Mg₂Cd₅STe₆ [R3m, No. 160], (0001) in-plane biaxial strain of +1.2%
functional: DFT-HSE06
calculated energy gap: 1.31 eV

VB₂ (vanadium diboride) [R3̄m, No. 166], at the lattice parameters of CrB₂
functional: vdW-DF-cx
calculated energy gap: 0.00 eV
measured: unstrained VB2 (P6/mmm): band gap 0 eV (a metal, no gap)

NaLiZnGeSe₄ [Pc, No. 7]
functional: DFT-PBEsol
calculated energy gap: 1.72 eV

K₂NaAs [F4̄3m, No. 216]
functional: PBE0-1/3
calculated energy gap: 2.36 eV

In₃Ga₃N₂P₂As₂ [P1, No. 1]
functional: DFT (LDA)
calculated energy gap: 0.00 eV

InScMo₂O₈ [P3̄m1, No. 164]
functional: SCAN
calculated energy gap: 3.04 eV

A15 V3Au [Pm-3n], +2.4% biaxial strain in the (001) plane
functional: r2SCAN+SOC
calculated energy gap: 0.00 eV
measured: unstrained V3Au (A15, Pm-3n): band gap 0 eV (a metal, no gap)

CdZn3O4 [Amm2]
functional: DFT (LDA)
calculated energy gap: 0.30 eV
measured: CdZn3O4 (alloy, P63mc): band gap 2.46 eV (film, near-band-edge luminescence)

MgHgZn₂Te₄ [I4̄, No. 82]
functional: DD-r2SCANH
calculated energy gap: 1.92 eV

SrMgTi₂N₄ [P4mm, No. 99]
functional: GW (G0W0 from r2SCAN)
calculated energy gap: 1.94 eV

WSCl₄ (tungsten thiotetrachloride) [P1̄, No. 2], at a pressure of 1 GPa
functional: HISS
calculated energy gap: 3.12 eV

Cd3Zn2Se3Te2 [Cm]
functional: HISS
calculated energy gap: 1.69 eV